Computed values

orthorhombic BaCaTi₂O₆ [Amm2]; GGA-PBE; direction-averaged hole mass m_h (harmonic mean) 1.323 m₀
rhombohedral Li₂TaNbO₆ [R3̄], (0001) in-plane biaxial strain of +3.6%; GGA-PBE; total energy per atom referenced to zero strain 19.03 meV per atom; average in-plane stress (σ_xx + σ_yy)/2 (tensile > 0) 7.676 GPa
tetragonal InCuSn [I4/mmm], in the AgCuSn lattice; LDA; density of states within about 0.2 eV of the Fermi energy 0.340 states/eV per atom
tetragonal perovskite PbTiO₃; GGA-PBEsol (remark: doubtful); c-axis length 4.189 Å; avg. NN distance at the Pb site (12 neighbors) 2.843 Å; vs measured: a = 3.902, c = 4.147 Å (tetragonal)
PbSi4Ge5 [I-4m2]; r²SCAN+rVV10 (remark: doubtful: it includes the strain energy of another functional's geometry); formation energy 0.1 eV per atom
rhombohedral SnSiGe₂ [R3̄m], (0001) in-plane biaxial strain of +1.5%; AM05; computed bandgap energy 0.0 eV
BiSbTe3, sheet; LDA; electron affinity (EA) 4.6 eV
rhombohedral LiGaS₂ [R3m]; SevenNet-0 (machine-learned potential); formation energy -0.9 eV per atom
AgInTe2 [R3m], +0.8% biaxial strain in the (11-20) plane; vdW-DF-cx; mean atomic volume 34 Å³ per atom; vs measured: unstrained AgInTe2 (I-42d): volume 33.02 Å³/atom (diffraction)
rhombohedral Ba₃Al₃SiGe₂ [R32]; PET-MAD-S 1.6 (machine-learned potential); mean atomic volume 28 Å³ per atom
trigonal BaMg₂P₂ [P3̄m1], in the BaCd₂P₂ lattice; PET-OMat-S (machine-learned potential) (remark: without LO-TO splitting); maximum zone-center phonon frequency (no LO-TO splitting) 294 1/cm
tetragonal CsO2 [I4/mmm], -1.2% biaxial strain in the (001) plane; LDA (remark: without LO-TO splitting); maximum zone-center phonon frequency (no LO-TO splitting) 1203 1/cm; vs measured: unstrained CsO2 (I4/mmm): highest zone-centre phonon 1134 cm⁻¹ (powder, 295 K, Raman)
hexagonal Co₆PtNi [P6̄m2]; LDA; density of states within about 0.2 eV of the Fermi energy 0.738 states/eV per atom; spin polarisation of the electronic states near the Fermi level -53.01 %; largest on-site spin moment 1.703 Bohr magnetons
monoclinic Na₂H₂OS [Pm]; GGA-PBEsol (remark: doubtful); direction-averaged hole mass m_h (harmonic mean) 1.253 m₀
trigonal SnReS₂Se₂ [P3m1]; LDA (remark: doubtful: it includes the strain energy of another functional's geometry); formation energy -0.2 eV per atom
CaPbHfTiO6 [P-42c]; SCAN (remark: doubtful: it includes the strain energy of another functional's geometry); formation energy -3.1 eV per atom
orthorhombic CdZnO₂ [Pmc2₁], (010) in-plane biaxial strain of +2.25%; PBE+D3(BJ) (remark: without LO-TO splitting); maximum zone-center phonon frequency (no LO-TO splitting) 526 1/cm
rhombohedral Mg₂GeZn₂O₅ [R3m]; PW91; m_e* 0.27 m₀
Hg2Zn2P2BrCl [P3m1]; GGA-PBEsol; mean atomic volume 24 Å³ per atom
monoclinic SnSSe [C2], ordered, space group C2; GGA-PBEsol; total-energy difference E − E(ordered I212121) 0.286 meV per atom
HfZrS₄, atomically thin sheet, uniaxial Δa/a_0 = +2.4%, with a the shortest lattice vector; GGA-PBEsol; lowest zone-center optical phonon frequency (negative if imaginary) 57.28 1/cm
rhombohedral Al₅PAs₂Sb₂ [R3m]; revTPSS; m_e* 0.33 m₀
rhombohedral Ga₂NAs [R3m], uniaxial strain ε = -0.75% along [11̄00]; GGA-PBE; mean atomic volume 17 Å³ per atom
monoclinic Mo₃Mn₃IrPt [Pm]; LDA; formation energy -0.1 eV per atom